Computed values

crystal; space group; functional; calculated E_g [eV]; experiment
cubic ordered In0.5Al0.5P; F-43m; HSE06@PBE; 2.0; In0.5Al0.5P (alloy, F-43m): smallest direct gap = 2.69 eV (film, 5 K)